| Compound | Space group | System | experiment | Theory | Remark | Result |
|---|---|---|---|---|---|---|
| LuFeGe2 | Cmcm, orthorhombic | biaxially strained by -3% in the (001) plane | - | DFT-r2SCAN | - | lattice constant a 3.929 Å; lattice constant b 16.30 Å; lattice constant c 4.216 Å; density 9.254 g/cm³; mean distance to the nearest neighbour 2.430 Å; shortest distance from Lu to its first shell of neighbours 2.968 Å |
| C6H8Cl2N2Pd | P2/c, monoclinic | biaxially strained by +1% in the (010) plane | C6H8Cl2N2Pd (P2/c): a = 7.073, b = 10.408, c = 6.702 Å (single crystal, 296 K, single-crystal X-ray diffraction, on the paper's own axes) | r2SCAN+rVV10 | - | lattice constant a 7.001 Å; lattice constant b 10.35 Å; lattice constant c 6.633 Å; density 2.197 g/cm³; mean distance to the nearest neighbour 1.278 Å; shortest distance from N to its first shell of neighbours 1.024 Å |
| Sr2VO3 | C2/m, monoclinic | - | - | DFT-PBEsol | - | lattice constant a 5.850 Å; lattice constant b 3.414 Å; lattice constant c 8.193 Å; density 5.564 g/cm³; mean distance to the nearest neighbour 2.346 Å; β of the conventional cell 90.23 ° |
| BaSrBi4O12 | C2/m, monoclinic | - | - | DFT-r2SCAN | - | lattice constant a 12.46 Å; lattice constant b 9.713 Å; lattice constant c 5.604 Å; density 6.865 g/cm³; mean distance to the nearest neighbour 2.169 Å; β of the conventional cell 116.7 ° |
| ScGaAl2N4 | Pm, monoclinic | 46% unlike-species pairs, Pm ordering | - | DFT-HSE06 | - | lattice constant a 5.137 Å; lattice constant b 3.221 Å; lattice constant c 5.598 Å; density 4.027 g/cm³; mean distance to the nearest neighbour 1.915 Å |
| ZnIn8 | I4/mmm, tetragonal | under 2 GPa pressure | - | DFT-r2SCAN | - | lattice constant a 9.870 Å; lattice constant c 4.438 Å; density 7.558 g/cm³; mean distance to the nearest neighbour 3.169 Å; mean distance from the Zn site to its 12 nearest neighbours 3.182 Å |
| Ta3ReS6Se2 | Imm2, orthorhombic | biaxially strained by +1.5% in the (010) plane | - | r2SCAN+D3(BJ) | - | lattice constant a 3.343 Å; lattice constant b 24.80 Å; lattice constant c 5.786 Å; density 7.475 g/cm³; mean distance to the nearest neighbour 2.463 Å; shortest distance from Ta to its first shell of neighbours 2.454 Å |
| A15 Nb3Ir | - | biaxially strained by +2.4% in the (111) plane | unstrained Nb3Ir (A15, Pm-3n): a = 5.139 Å; unstrained Nb3Ir (Pm-3n): density 11.52 g/cm³ | DFT-r2SCAN | - | lattice constant a 5.190 Å; density 11.20 g/cm³; mean distance to the nearest neighbour 2.661 Å; shortest distance from Nb to its first shell of neighbours 2.595 Å; longest distance from Nb to its first shell of neighbours 3.211 Å; strain normal to the (111) plane -2.352 % |
| C6H6N2O4S | Cc, monoclinic | - | - | HSE06+D3 | - | lattice constant a 7.350 Å; lattice constant b 14.45 Å; lattice constant c 7.268 Å; density 1.744 g/cm³; mean distance to the nearest neighbour 1.179 Å; β of the conventional cell 93.51 ° |
| W2ReS4Se2 | Cm | at 1 GPa | - | r2SCAN+D3(BJ) | - | lattice constant a 12.55 Å; lattice constant b 3.210 Å; lattice constant c 9.638 Å; density 8.456 g/cm³; mean distance to the nearest neighbour 2.418 Å; shortest distance from S to its first shell of neighbours 2.374 Å |
| corundum-type gallium sesquioxide | - | - | a = 4.982, c = 13.439 Å (corundum), density 6.4762 g/cm³ (α (corundum type), 297 K, X-ray density) | DFT-r2SCAN | - | lattice constant a 4.998 Å; lattice constant c 13.47 Å; density 6.407 g/cm³; mean distance to the nearest neighbour 1.932 Å; shortest distance from Ga to its first shell of neighbours 1.932 Å; longest distance from Ga to its first shell of neighbours 2.075 Å |
| RuPd2NiSi4 | Pm, monoclinic | - | - | DFT-r2SCAN | - | lattice constant a 5.569 Å; lattice constant b 3.149 Å; lattice constant c 6.247 Å; density 7.352 g/cm³; mean distance to the nearest neighbour 2.380 Å; β of the conventional cell 90.27 ° |
| CrIr2Co | Pmmn, orthorhombic | - | - | DFT-PBEsol | - | lattice constant a 4.117 Å; lattice constant b 5.308 Å; lattice constant c 4.506 Å; density 16.70 g/cm³; mean distance to the nearest neighbour 2.529 Å |
| Y3Ge7 | Cmmm, orthorhombic | - | - | DFT-r2SCAN | - | lattice constant a 4.005 Å; lattice constant b 25.01 Å; lattice constant c 4.123 Å; density 6.233 g/cm³; mean distance to the nearest neighbour 2.839 Å |
| CsRbPdC2 | P3m1, trigonal | - | - | DFT-PBEsol | - | lattice constant a 5.463 Å; lattice constant c 5.243 Å; density 4.275 g/cm³; mean distance to the nearest neighbour 2.184 Å |
| TiGa7 | Fm-3m, cubic | - | - | DFT-r2SCAN | - | lattice constant a 8.094 Å; density 6.714 g/cm³; mean distance to the nearest neighbour 2.861 Å; shortest distance from Ga to its first shell of neighbours 2.861 Å; longest distance from Ga to its first shell of neighbours 2.861 Å |
| Ga6AsSb5 | Pmm2, orthorhombic | - | - | DFT-r2SCAN | - | lattice constant a 4.288 Å; lattice constant b 12.87 Å; lattice constant c 6.037 Å; density 5.491 g/cm³; mean distance to the nearest neighbour 2.590 Å |
| CsVCl3 | P63/mmc | +1.5% biaxial strain in the (0001) plane | unstrained CsVCl3 (P63/mmc): a = 7.187, c = 5.989 Å (diffraction) | DFT-r2SCAN | doubtful: the run may have ended in a false, metastable or unconverged electronic or spin state | lattice constant a 7.449 Å; lattice constant c 5.744 Å; density 3.491 g/cm³; mean distance to the nearest neighbour 2.707 Å; shortest distance from Cl to its first shell of neighbours 2.464 Å; longest distance from Cl to its first shell of neighbours 2.464 Å |
| HfVSb | I4/mmm, tetragonal | biaxially strained by +0.5% in the (110) plane | - | DFT-r2SCAN | - | lattice constant a 4.051 Å; lattice constant c 14.13 Å; density 10.06 g/cm³; mean distance to the nearest neighbour 2.805 Å; shortest distance from Sb to its first shell of neighbours 2.771 Å; longest distance from Sb to its first shell of neighbours 2.939 Å |
| Pb2FeTaO6 | Pmm2 | +1% uniaxial strain along [001] | - | DFT-r2SCAN | not the ground state | lattice constant a 3.951 Å; lattice constant b 8.020 Å; lattice constant c 4.174 Å; density 9.380 g/cm³; mean distance to the nearest neighbour 2.017 Å; shortest distance from Pb to its first shell of neighbours 2.382 Å |
| Pt2NiAgCu8 | P2/m, monoclinic | - | - | DFT-PBEsol | - | lattice constant a 5.181 Å; lattice constant b 3.677 Å; lattice constant c 8.116 Å; density 11.90 g/cm³; mean distance to the nearest neighbour 2.499 Å; β of the conventional cell 106.0 ° |
| Mg12Ag2AlGa | Cmmm | -1% biaxial strain in the (001) plane | - | DFT-PBEsol | - | lattice constant a 6.357 Å; lattice constant b 15.76 Å; lattice constant c 6.481 Å; density 3.091 g/cm³; mean distance to the nearest neighbour 2.929 Å; shortest distance from Al to its first shell of neighbours 2.886 Å |
| Cu2ZnGa2S5 | Cm, monoclinic | - | - | DFT-r2SCAN | - | lattice constant a 19.49 Å; lattice constant b 3.746 Å; lattice constant c 5.354 Å; density 4.348 g/cm³; mean distance to the nearest neighbour 2.275 Å; β of the conventional cell 105.9 ° |
| V8Au | I4/mmm, tetragonal | +2% uniaxial strain parallel to [001] | - | DFT-r2SCAN | - | lattice constant a 8.870 Å; lattice constant c 3.153 Å; density 8.094 g/cm³; mean distance to the nearest neighbour 2.555 Å; shortest distance from Au to its first shell of neighbours 2.693 Å; longest distance from Au to its first shell of neighbours 3.153 Å |
| Cu2In2Te3S | C2 | +2.4% uniaxial strain along [001] | - | DFT-HSE06 | - | lattice constant a 13.53 Å; lattice constant b 6.020 Å; lattice constant c 6.219 Å; density 5.678 g/cm³; mean distance to the nearest neighbour 2.493 Å; shortest distance from In to its first shell of neighbours 2.537 Å |
| HfZr3Sb2P2 | P3m1 | - | - | DFT-r2SCAN | - | lattice constant a 3.836 Å; lattice constant c 13.25 Å; density 7.448 g/cm³; mean distance to the nearest neighbour 2.684 Å; shortest distance from P to its first shell of neighbours 2.580 Å; longest distance from P to its first shell of neighbours 2.613 Å |
| HgMoO4 | C2/c | - | a = 11.282, b = 6.055, c = 5.154 Å (structure determination, on the paper's own axes) | DFT-r2SCAN | - | lattice constant a 11.37 Å; lattice constant b 6.108 Å; lattice constant c 5.142 Å; density 7.238 g/cm³; mean distance to the nearest neighbour 1.852 Å; β of the conventional cell 112.1 ° |
| Mn14CrCo | P4/mmm | at 4 GPa | - | DFT-r2SCAN | - | lattice constant a 4.903 Å; lattice constant c 6.888 Å; density 8.827 g/cm³; mean distance to the nearest neighbour 2.434 Å; shortest distance from Cr to its first shell of neighbours 2.451 Å; longest distance from Cr to its first shell of neighbours 2.461 Å |
| Ba2AlGaSn2H2 | P3m1, trigonal | - | - | DFT-r2SCAN | - | lattice constant a 4.578 Å; lattice constant c 21.48 Å; density 5.204 g/cm³; mean distance to the nearest neighbour 2.214 Å |
| Sr4TaSbN2O6 | Amm2 | - | - | DFT-HSE06 | - | lattice constant a 5.702 Å; lattice constant b 12.52 Å; lattice constant c 5.758 Å; density 6.281 g/cm³; mean distance to the nearest neighbour 2.118 Å |
| MgAu2F12 | P-4m2, tetragonal | - | - | r2SCAN+D3(BJ) | - | lattice constant a 5.928 Å; lattice constant c 6.412 Å; density 4.763 g/cm³; mean distance to the nearest neighbour 1.946 Å |
| Mg2ZrPbO6 | R3, rhombohedral | - | - | DFT-HSE06 | - | lattice constant a 5.323 Å; lattice constant c 14.29 Å; density 6.292 g/cm³; mean distance to the nearest neighbour 2.049 Å; shortest distance from Mg to its first shell of neighbours 2.044 Å; longest distance from Mg to its first shell of neighbours 2.193 Å |